Calculated properties

As measured, SrAgAs (P63/mmc) has a volume of 24.55 Å³/atom (diffraction). With LDA, we obtain for SrAgAs (P63/mmc) a volume of 23 Å³/atom.
With r2SCAN, we obtain for Cu3Ta (#225) a density of 11.86 g/cm³, a mean distance to the nearest neighbour of 2.566 Å, a lattice constant a of 5.927 Å and a mean distance from the Cu site to its 12 nearest neighbours of 2.699 Å.
With MACE-MPA-0 (machine-learned potential), we obtain for ZnCdMg (#74) an energy of formation of 0.0 eV/atom.
Calculations on Cu3Co (R-3m) with HSE06 yield a volume of 12 Å³/atom.
Calculations on Al9NbTi2 (#69) with PBEsol yield a longitudinal speed of sound in a polycrystal of 8.114 km/s, a transverse speed of sound in a polycrystal of 5.104 km/s and an elastic Debye temperature of 669.5 K.
Calculations on AcSr2NaTe2Se2 (#10) (+3% uniaxial strain parallel to [010]) with PET-OMat-S (machine-learned potential) yield a volume of 35 Å³/atom.
With MS2, we obtain for GaInPSb (#160) (remark: doubtful: it includes the strain energy of another functional's geometry) an energy of formation of -0.1 eV/atom.
Calculations on V2CdO6 (#12) with HSE06 yield a calculated band gap of 4.1 eV.
Calculations on AgNi4Sn (F-43m) with HSE06 yield a density of states within about 0.2 eV of the Fermi level of 0.647 states/eV per atom, an elastic constant C11 of 175.5 GPa, an elastic constant C12 of 144.1 GPa and an elastic constant C44 of -0.06 GPa.
With SevenNet-l3i5 (machine-learned potential), we obtain for Fe2MgSiP (#107) a lowest optical phonon at the zone centre (negative if imaginary) of 155.9 cm⁻¹.
Calculations on AuSr2Sb (#123) with LDA yield a volume of 28 Å³/atom.
Calculations on Ir2Ni (P-3m1) (+1% uniaxial strain along [11-20]) with LDA yield a net moment of 0.0 μB/atom.